First-principles data

Q: What does HSE12s give for LuSc3Zn2In2 [I4mm]?
A: The density of states within about 0.4 eV of the Fermi level is 0.509 states/eV per atom and the energy of mixing from Sc2ZnIn and Lu2ZnIn in the P4/mmm structure is 5.779 meV/atom.

Task: estimate the LDA result for trigonal Y₃In₂Ag [P3̄m1, No. 164].
Answer: density of states within about 0.4 eV of the Fermi level 0.812 states/eV per atom and energy of mixing from YAg and YIn in the Pm-3m structure 11.28 meV/atom

Q: What does HSE06 give for CaPtIn2 [Cmcm]?
A: The density of states within about 0.4 eV of the Fermi level is 0.341 states/eV per atom.

Task: estimate the HSE06 result for Zr2CoAl8 [P4/mmm].
Answer: density of states within about 0.4 eV of the Fermi level 0.289 states/eV per atom

Q: What does PBEsol+SOC give for rhombohedral Zr₂VTa [R3̄m, No. 166] (remark: not the ground state)?
A: The density of states within about 0.4 eV of the Fermi level is 1.617 states/eV per atom, the largest spin moment on one atom is 1.524 μB and the largest orbital moment on one atom, in size is 0.055 μB.

Q: What does r2SCAN+rVV10 give for trigonal Hf₂SnNbSe₈ [P3m1, No. 156]?
A: The density of states within about 0.4 eV of the Fermi level is 0.212 states/eV per atom.

Q: What does r2SCAN give for tetragonal La₃Zn₂ [I4/mmm, No. 139]?
A: The density of states within about 0.4 eV of the Fermi level is 0.991 states/eV per atom.

Task: estimate the r2SCAN result for tetragonal Ti₃MoCuNi [I4/mmm, No. 139].
Answer: density of states within about 0.4 eV of the Fermi level 1.045 states/eV per atom

Task: estimate the r2SCAN result for Nb8AgPd3 [C2/m].
Answer: density of states within about 0.4 eV of the Fermi level 0.688 states/eV per atom, highest zone-centre vibration of the computed cell 245.5 cm⁻¹ and energy of mixing from Nb2Pd and Nb2Ag in the Fmmm structure -0.487 meV/atom

Q: What does r2SCAN give for orthorhombic BaCaNb₂B₈ [Immm, No. 71]?
A: The density of states within about 0.4 eV of the Fermi level is 0.264 states/eV per atom.

Q: What does r2SCAN+rVV10 give for ZrTi3Zn2N2 [Pm]?
A: The density of states within about 0.4 eV of the Fermi level is 0.499 states/eV per atom and the energy of mixing from Ti2ZnN and Zr2ZnN in the R-3m structure is 21.21 meV/atom.

Q: What does AM05 give for orthorhombic RhCdIn [Imma, No. 74]?
A: The density of states within about 0.4 eV of the Fermi level is 0.347 states/eV per atom, the highest zone-centre vibration of the computed cell is 240.3 cm⁻¹ and the energy of mixing from RhIn2 and RhCd2 in the I4/mcm structure is -52.04 meV/atom.

Q: What does GFN1-xTB (tight binding) give for tetragonal Ge₁₃C [I4̄m2, No. 119] ((001) in-plane biaxial strain of +2%)?
A: The density of states within about 0.4 eV of the Fermi level is 0.105 states/eV per atom, the energy relative to the unstrained cell is 6.368 meV/atom and the mean in-plane stress, positive in tension is 2.185 GPa.

Task: estimate the r2SCAN+SOC result for Fe2AlB2 [Cmmm].
Answer: density of states within about 0.4 eV of the Fermi level 0.198 states/eV per atom, largest spin moment on one atom 1.601 μB and largest orbital moment on one atom, in size 0.012 μB
When it is measured, the ordered moment is 1.4 μB (orthorhombic AlFe2B2 type, for Fe, neutron powder diffraction).

Task: estimate the HSE06 result for orthorhombic ZrCo₂In [Immm, No. 71].
Answer: density of states within about 0.4 eV of the Fermi level 0.380 states/eV per atom, spin polarisation near the Fermi level -43.03 % and largest spin moment on one atom 1.881 μB

Q: What does PBEsol give for triclinic Cr₈MgGa [P1̄, No. 2]?
A: The density of states within about 0.4 eV of the Fermi level is 0.799 states/eV per atom, the shear modulus (Hill average) is 94.70 GPa, the Young's modulus (Hill average) is 247.9 GPa, the highest zone-centre vibration of the computed cell is 407.4 cm⁻¹, the energy of mixing from Cr4Mg and Cr4Ga in the I4/m structure is -2.794 meV/atom and the Poisson's ratio (Hill average) is 0.309.

Task: estimate the PBEsol result for orthorhombic CaNi₂PtAl₂ [Cmmm, No. 65].
Answer: density of states within about 0.4 eV of the Fermi level 0.411 states/eV per atom, shear modulus (Hill average) 75.38 GPa, Young's modulus (Hill average) 188.7 GPa, highest zone-centre vibration of the computed cell 390.6 cm⁻¹, energy of mixing from CaNi3Al2 and CaPt3Al2 in the P6/mmm structure -38.96 meV/atom and Poisson's ratio (Hill average) 0.252

Task: estimate the HISS result for monoclinic Ta₁₀ZrV [C2/m, No. 12].
Answer: density of states within about 0.4 eV of the Fermi level 1.056 states/eV per atom

Task: estimate the LDA result for cubic Y₃NiAl₄ [Im3̄m, No. 229].
Answer: density of states within about 0.4 eV of the Fermi level 0.769 states/eV per atom and highest zone-centre vibration of the computed cell 319.3 cm⁻¹

Q: What does r2SCAN give for triclinic BaCaSn [P1̄, No. 2]?
A: The density of states within about 0.4 eV of the Fermi level is 0.757 states/eV per atom and the highest zone-centre vibration of the computed cell is 158.1 cm⁻¹.

Task: estimate the LDA result for YCdIn2 [C2/m].
Answer: density of states within about 0.4 eV of the Fermi level 0.397 states/eV per atom

Q: What does MS2 give for tetragonal CoSi₂ [I4/mcm, No. 140]?
A: The density of states within about 0.4 eV of the Fermi level is 0.327 states/eV per atom.

Q: What does HSE06 give for monoclinic Pt₄AlGe₃ [Pm, No. 6]?
A: The density of states within about 0.4 eV of the Fermi level is 0.181 states/eV per atom and the highest zone-centre vibration of the computed cell is 358.3 cm⁻¹.

Q: What does PBEsol give for monoclinic Cu₂Ge₄Sb₅As [Cm, No. 8]?
A: The density of states within about 0.4 eV of the Fermi level is 0.183 states/eV per atom.

Q: What does MS0 give for TaTiMo10 [C2/m]?
A: The density of states within about 0.4 eV of the Fermi level is 0.485 states/eV per atom.

Q: What does HSE06 give for tetragonal Sr₃Ga₂S₆ [I4/mmm, No. 139]?
A: The density of states within about 0.4 eV of the Fermi level is 0.079 states/eV per atom.

Task: estimate the revTPSS result for monoclinic PtPdTe₃Se [Cm, No. 8].
Answer: density of states within about 0.4 eV of the Fermi level 0.437 states/eV per atom

Q: What does r2SCAN give for Ni6BiSb [Cmmm]?
A: The density of states within about 0.4 eV of the Fermi level is 0.877 states/eV per atom, the highest zone-centre vibration of the computed cell is 247.0 cm⁻¹ and the energy of mixing from Ni3Sb and Ni3Bi in the I4/mmm structure is 4.854 meV/atom.

Task: estimate the mTASK result for monoclinic InGa₆N₄Sb₃ [Cm, No. 8].
Answer: density of states within about 0.4 eV of the Fermi level 0.185 states/eV per atom

Task: estimate the LDA result for tetragonal LaCo₂Ge₂ [I4/mmm, No. 139].
Answer: density of states within about 0.4 eV of the Fermi level 0.893 states/eV per atom

Task: estimate the PBEsol+SOC result for monoclinic FeNi₅ [P2/m, No. 10].
Answer: density of states within about 0.4 eV of the Fermi level 1.061 states/eV per atom, largest spin moment on one atom 2.808 μB and largest orbital moment on one atom, in size 0.051 μB

Task: estimate the rVV10 result for cubic MnGa₄ [Im3̄m, No. 229] ((111) in-plane biaxial strain of +2%).
Answer: density of states within about 0.4 eV of the Fermi level 0.419 states/eV per atom and largest spin moment on one atom 1.177 μB
When unstrained MnGa4 (cubic PtHg4 type, Im-3m) is measured, the ordered moment is 0.8 μB (for Mn, 1.5 K, neutron powder diffraction).